Ga3Al2PAs4 in R3m (-2.4% uniaxial strain along [11-20]) was studied in r2SCAN meta-GGA, where its theoretical minimum direct energy gap equals 1.496 eV.

AlBN2 in R3m (at 1.5 GPa) was studied in M06-SX, where its theoretical minimum direct energy gap equals 5.536 eV.

calcium zirconium oxide (CaZrO3) in R3c was studied in Hartree-Fock, where its theoretical minimum direct energy gap equals 14.85 eV.

Within r2SCAN meta-GGA, Rb2PbZnF6 in Fm-3m is found to have a theoretical minimum direct energy gap of 5.316 eV.

MgZn3O4 in P-43m was studied in HSE06 hybrid DFT, where its theoretical minimum direct energy gap equals 3.050 eV. In experiments on Mg0.25Zn0.75O (alloy, wurtzite, P63mc), the band gap is 3.8 eV (film, 300 K, optical absorption).

C2HgN2S2 in C2/m (at 1.5 GPa) was studied in HSE06+D3, where its theoretical minimum direct energy gap equals 3.523 eV.

Within DSH, Zn2ScGa3O8 in R-3m is found to have a theoretical minimum direct energy gap of 5.790 eV.

SnB2TiS6 in R-3 (+0.5% biaxial strain in the (0001) plane) was studied in HSE06 hybrid DFT, where its theoretical minimum direct energy gap equals 1.216 eV, its E(ε) − E(0) equals 0.367 meV per atom and its mean in-plane stress (negative in compression) equals 0.580 GPa.

SrMg3SnN4 in Cm was studied in HSE06 hybrid DFT, where its theoretical minimum direct energy gap equals 2.064 eV.

Within PBEsol+D3(BJ)+SOC, wurtzite cadmium(II) sulfide (+1% uniaxial strain along [1-100]) is found to have a theoretical minimum direct energy gap of 1.000 eV. In the lab, unstrained CdS (greenockite, P63mc) shows a band gap of 2.4 eV.

HfZrS4 in P-3m1 (+2.25% biaxial strain in the (0001) plane, other dimensions held) was studied in HSE06+D3(BJ), where its theoretical minimum direct energy gap equals 2.310 eV.

Within AK13, MgCd2Zn5S8 in P3m1 (on the lattice of MgCd2Zn5Se8) is found to have a theoretical minimum direct energy gap of 2.780 eV.

Within PBEsol+U, NbVO5 in P4/nmm (at 3 GPa) is found to have a theoretical minimum direct energy gap of 1.833 eV.

Within HSE06 hybrid DFT, Mg3ZnSi2O8 in R-3m is found to have a theoretical minimum direct energy gap of 5.741 eV.

Within HSE06 hybrid DFT, ScTlSnBr6 in P312 (+1.5% uniaxial strain along [1-100], other dimensions held) is found to have a theoretical minimum direct energy gap of 3.685 eV.

CdZnIn4O8 in F-43m was studied in HSE06 hybrid DFT, where its theoretical minimum direct energy gap equals 2.769 eV.

Within HSE06 hybrid DFT, MgCd3O4 in P-43m (-0.75% uniaxial strain along [110]) is found to have a theoretical minimum direct energy gap of 1.816 eV, an E(ε) − E(0) of 0.204 meV per atom and a uniaxial stress σ (positive in tension) of -0.580 GPa.

LaYO4 in P1 (+3% biaxial strain in the (010) plane) was studied in DFT (PBEsol), where its theoretical minimum direct energy gap equals 2.745 eV.

Within HISS, Al2B3As3Sb2 in Imm2 (at 8 GPa) (remark: doubtful) is found to have a theoretical minimum direct energy gap of 0.200 eV.

La2S2Se in Immm was studied in HSEsol, where its theoretical minimum direct energy gap equals 3.008 eV.

Within HSE06 hybrid DFT, Ba4ZnO5 in I4 is found to have a theoretical minimum direct energy gap of 3.784 eV and a hole conductivity effective mass (directional harmonic mean) of 1.420 mₑ.

Ba5Bi2OSe in P4/mmm was studied in r2SCAN meta-GGA, where its theoretical minimum direct energy gap equals 0.833 eV.

Within HSE06 hybrid DFT, ZrMo2O8 in Pmn21 (-2% uniaxial strain along [001]) is found to have a theoretical minimum direct energy gap of 4.832 eV.

Within mTASK, LiIrSe2 in R-3m (-3% biaxial strain in the (11-20) plane) is found to have a theoretical minimum direct energy gap of 1.579 eV.